First-principles data

We ran r²SCAN on SiCoGe (Pnma) and found that its crystallographic density D_x is 6.309 g/cm3, its average nearest-neighbor distance is 2.306 angstrom, its lattice parameter a is 7.052 angstrom, its lattice parameter b is 3.771 angstrom, its c is 6.321 angstrom and its ⟨d⟩ from the Si site to its 11 NNs is 2.774 angstrom. Experimentally, Pb2SnSe3 (alloy, Fm-3m) has a band gap of 0.1 eV (film, doped, 2 K, infrared Landau-level magneto-spectroscopy). When Pb2SnSe3 (P-3m1) is calculated with HSE06, the calculated lowest direct band-gap energy E_dir is 0.462 eV.